First-principles data

Calculations on free carriers (electrons) in Sr2OI2 in Ibam, No. 72 with HSE06 + spin-orbit coupling yield a thermopower at 300 K for a doping level of 1e+18 cm⁻³ of -412 μV K⁻¹, a thermopower at 300 K for a doping level of 1e+19 cm⁻³ of -220 μV K⁻¹ and a thermopower at 300 K for a doping level of 1e+20 cm⁻³ of -82 μV K⁻¹.
Calculations on the rubidium lithium hafnium sulfide RbLiHfS3 in Cmcm, No. 63 with r²SCAN yield a Hf rms displacement from equilibrium along a, ⟨u_a²⟩^(1/2), at 298 K of 0.075 Å, a square root of the b-axis mean-square displacement of Hf at 298 K of 0.109 Å, an rms displacement of Hf along c at 298 K of 0.083 Å, a S rms displacement from equilibrium along a, ⟨u_a²⟩^(1/2), at 298 K of 0.088 Å, a square root of the b-axis mean-square displacement of S at 298 K of 0.101 Å and an rms displacement of S along c at 298 K of 0.090 Å.
Calculations on Zr3NiRhPdAl3 in P-6, No. 174 with r²SCAN yield a free-carrier plasma frequency of 3.0 eV, a root-mean-square Fermi velocity of 0.39 ×10⁶ m/s, an ω_log of 13 meV, a λ-weighted rms phonon frequency √⟨ω²⟩ of 18 meV, an EPC constant λ × second moment of the phonon energy ⟨ω²⟩ of 100 meV² and an energy below which phonons contribute 50% of the EPC constant λ of 16 meV.
Calculations on the silver manganese indium selenide AgMn2InSe4 in I-42m, No. 121 with r2SCAN+rVV10 and HSE06 (remark: signs depend on the cell's orientation) yield a piezoelectric modulus d14 of -10.0 pC/N and a piezoelectric modulus d36 of -7.9 pC/N.
With r2SCAN+U, we obtain for Ba3CoNb2O9 in P-3m1 a magnetic moment of 0.00 Bohr magnetons per atom. Measurements on it find a saturation moment per atom of 0.14 μB (powder, in a saturating field, 0.64 K, high-field VSM).
With r²SCAN, we obtain for FeAl6 in Cmcm a phonon cut-off frequency ν_max of 466 cm-1, an average phonon frequency of 258 cm-1, a Debye temp. (from avg. phonon frequency) of 494 K, a largest phonon band gap of 0 cm-1, a phonon zero-point energy EZP of 47.9 meV atom⁻¹ and a constant-volume specific heat (Cv, 298 K) of 0.698 kJ/(kg K).
With r2SCAN+U, we obtain for BaMn3(PO4)3 in Imma, No. 74 a percent a-axis strain at 1% volumetric strain of 0.26, a relative change in lattice constant b (%) for a volume expansion of 1% of 0.41 and a percent change in lattice parameter c per 1% change in volume of 0.33.
With HSE06 + spin-orbit coupling, we obtain for free carriers (electrons) in BiS2 (bismuth disulfide) in C2/m, No. 12 a maximum S²σ/τ at 300 K of 12 ×10¹⁰ W/(m K² s), a maximum S²σ/τ at 600 K of 25 ×10¹⁰ W/(m K² s) and a maximum S²σ/τ at 900 K of 36 ×10¹⁰ W/(m K² s).